{"compound": "Pu2Se6Tl2U", "space_group": "C2/m", "method": "r2SCAN+rVV10", "atomic volume [Å³/atom]": 32}
{"compound": "LiTlPaS3", "space_group": "Cmcm", "method": "DFT (r2SCAN)", "atomic volume [Å³/atom]": 25}
{"compound": "C3CsN3NiS3", "space_group": "P2_1/c", "experimental value": "volume = 20.97 Å³/atom (293 K, diffraction)", "method": "DFT (r2SCAN)", "atomic volume [Å³/atom]": 21}
{"compound": "Cl6CrK2Tl2", "space_group": "C2/m", "method": "r2SCAN+U+rVV10", "atomic volume [Å³/atom]": 30}
{"compound": "AgAu3Si", "space_group": "Amm2", "method": "DFT (r2SCAN)", "atomic volume [Å³/atom]": 19}
{"compound": "HfTiB4", "space_group": "Immm", "method": "DFT (r2SCAN)", "atomic volume [Å³/atom]": 9}
{"compound": "FePt2Rh", "space_group": "P4/mmm", "method": "DFT (r2SCAN)", "atomic volume [Å³/atom]": 14}
{"compound": "La5IrIn", "space_group": "P4/mmm", "method": "DFT (r2SCAN)", "atomic volume [Å³/atom]": 31}
{"compound": "Al4LaZr", "space_group": "F-43m", "method": "DFT (r2SCAN)", "atomic volume [Å³/atom]": 20}
{"compound": "Ce2CsS6", "space_group": "Amm2", "method": "r2SCAN+rVV10", "atomic volume [Å³/atom]": 28}
{"compound": "NiAs-type ZrTe", "space_group": "P63/mmc", "experimental value": "volume = 22.75 Å³/atom (diffraction)", "method": "DFT (r2SCAN)", "atomic volume [Å³/atom]": 24}
{"compound": "Ni6TaTi", "space_group": "P-6m2", "method": "DFT (r2SCAN)", "atomic volume [Å³/atom]": 12}
{"compound": "F5GdRa", "space_group": "C2/c", "method": "DFT (r2SCAN)", "atomic volume [Å³/atom]": 16}
{"compound": "Cs2Ti2O5 (cesium dititanate)", "space_group": "C2/m", "method": "DFT (r2SCAN)", "atomic volume [Å³/atom]": 18}
{"compound": "γ′-Co3Ta", "experimental value": "volume = 12.36 Å³/atom (diffraction)", "method": "DFT (r2SCAN)", "atomic volume [Å³/atom]": 12}
{"compound": "AgGa3", "space_group": "Pmm2", "method": "DFT (r2SCAN)", "atomic volume [Å³/atom]": 18}
{"compound": "La3As2O7Cl", "space_group": "P42/mnm", "method": "DFT (r2SCAN)", "atomic volume [Å³/atom]": 18}
{"compound": "Al2AuCu", "space_group": "Pmm2", "method": "DFT (r2SCAN)", "atomic volume [Å³/atom]": 15}
{"compound": "C12H14BiBr5N2", "space_group": "P2_1", "experimental value": "volume = 14.14 Å³/atom (293 K, diffraction)", "method": "r2SCAN+rVV10", "atomic volume [Å³/atom]": 14}
{"compound": "Ga3NiSc3", "space_group": "C2/m", "method": "DFT (r2SCAN)", "atomic volume [Å³/atom]": 18}
{"compound": "BaFeH8Mn2", "space_group": "P-3", "method": "DFT (r2SCAN)", "atomic volume [Å³/atom]": 10}
{"compound": "AlCu3Nb2", "space_group": "P6_3/mmc", "method": "DFT (r2SCAN)", "atomic volume [Å³/atom]": 14}
{"compound": "η-NNi2Ti4", "method": "DFT (r2SCAN)", "atomic volume [Å³/atom]": 13}
{"compound": "O5Pb2U", "space_group": "C2/c", "method": "DFT (r2SCAN)", "atomic volume [Å³/atom]": 17}
{"compound": "PtRh2Zn4", "space_group": "I4/mmm", "method": "DFT (r2SCAN)", "atomic volume [Å³/atom]": 15}
{"compound": "CsF3H2", "space_group": "P2_12_12_1", "method": "DFT (r2SCAN)", "atomic volume [Å³/atom]": 16}
{"compound": "Li3MgRh2O6", "space_group": "C2/m", "method": "DFT (r2SCAN)", "atomic volume [Å³/atom]": 9}
{"compound": "C4H5ClN2O4", "space_group": "P2_1/c", "experimental value": "volume = 10.63 Å³/atom (294 K, diffraction)", "method": "r2SCAN+rVV10", "atomic volume [Å³/atom]": 10}
{"compound": "PPt3Te4Y8", "space_group": "R-3m", "method": "r2SCAN+rVV10", "atomic volume [Å³/atom]": 27}
{"compound": "ordered Mg2.5Zn0.5Au2", "space_group": "P4/mmm", "method": "DFT (r2SCAN)", "atomic volume [Å³/atom]": 17}
{"compound": "Tl5Y3", "space_group": "Cmcm", "method": "DFT (r2SCAN)", "atomic volume [Å³/atom]": 27}
{"compound": "BaYPt2P2", "space_group": "P-3m1", "method": "DFT (r2SCAN)", "atomic volume [Å³/atom]": 22}